| formula | symmetry | system | functional | remark | result | observed |
|---|---|---|---|---|---|---|
| BaFe₂Al₉ | P6/mmm | neutral Fe vacancy, 24-atom cell | r²SCAN | - | near-Fermi-level density of states (DOS, window half-width ≈ 0.4 eV) 0.403 states/eV per atom | - |
| Au₂PdSn₃ | P3̄m1 | - | r²SCAN | - | near-Fermi-level density of states (DOS, window half-width ≈ 0.4 eV) 0.357 states/eV per atom | - |
| MnBiSbTe₄ | R3m | - | r²SCAN | doubtful: the gap is so narrow that the bands may be inverted | hole effective mass (harmonic mean over directions) 0.059 m_0 | - |
| AuCu | - | (110) film, about 10 Å thick | PBEsol | - | cell parameter a 3.523 Å; lattice parameter b 4.017 Å; ⟨dNN⟩ 2.637 Å | - |
| wurtzite SnC | - | Sb at the Sn position, 1 in 18 | optB88-vdW | - | energy of substitution 2.02 eV | - |
| Zr3C2N | P6322 | (10-10) surface, 4.9 Å film | LDA | doubtful: it includes the strain energy of another functional's geometry | specific surface energy 3.14 J/m^2 | - |
| B1 AlN | - | C at the N position, 3.7% C | PBE | doubtful: the moment doesn't fit the electron count, so bands are partly filled on this k-mesh | calculated maximum bandgap in the neighbourhood of the Fermi energy 4.146 eV; calculated energy gap between occupied and unoccupied states 0.000 eV | undoped AlN (wurtzite, P63mc): band gap = 6.28 eV (300 K) |
| V3Cr3Si2 | R32 | - | LDA | doubtful: it includes the strain energy of another functional's geometry | E_f -0.50 eV atom⁻¹ | - |
| MoN | P63/mmc | (11-20) surface, 7.1 Å film | PBE | - | near-Fermi-level density of states (DOS, window half-width ≈ 0.2 eV) 0.612 states/eV per atom | - |
| Ga₅P₂As₃ | Imm2 | - | PBEsol | - | calculated direct band gap 0.912 eV | GaAs0.6P0.4 (alloy, F-43m): band gap = 1.91 eV (300 K) |
| Zn₃In₂S₆ | P3m1 | neutral Zn vacancy (site 3 of 3), 33-atom cell | optB88-vdW | doubtful: the moment doesn't fit the electron count, so bands are partly filled on this k-mesh | total spin moment per cell 0.834 μ_B; maximum local spin moment 0.057 μ_B | - |
| Li4SO | P4/mmm | - | PBE | - | average ε∞ 3.596; isotropically averaged refractive index n(λ → ∞) 1.896; signed birefringence (nε − nω) 0.009 | - |
| Hf2ZrNbTi4Si8 | Pmm2 | - | PBE | - | near-Fermi-level density of states (DOS, window half-width ≈ 0.4 eV) 0.573 states/eV per atom | - |
| TiNb₂TaC₄ | P2/m | Hf at the Ta position, 1 in 4 | r²SCAN | - | near-Fermi-level density of states (DOS, window half-width ≈ 0.4 eV) 0.318 states/eV per atom | - |
| 2H-MoS2 | P63/mmc | Fe substituting for Mo, 1 in 8 | SevenNet-l3i5 (machine-learned potential) | doubtful: it includes the strain energy of another functional's geometry | energy of substitution 1.65 eV | - |
| InAlN₂ (110) surface | I4̄2d | 10.0 Å film | PW91 | - | EA 4.31 eV | - |